First-principles data

## Sr₃NBi (space group P6₃/mmc, hexagonal)
DFT (PBEsol) results
calculated energy gap: 0.29 eV
experiment: Sr3NBi (Pm-3m): band gap 0.89 eV (powder, diffuse reflectance)

## ordered CdS₀.₁₂₅Se₀.₁₂₅Te₀.₇₅ (space group R3m, rhombohedral), S_{Te}× (site 3 of 6), 48-atom cell
HSE06 hybrid DFT results
calculated widest gap in the density of states around E_F: 1.065 eV
calculated HOMO-LUMO energy gap ΔE_HL: 1.065 eV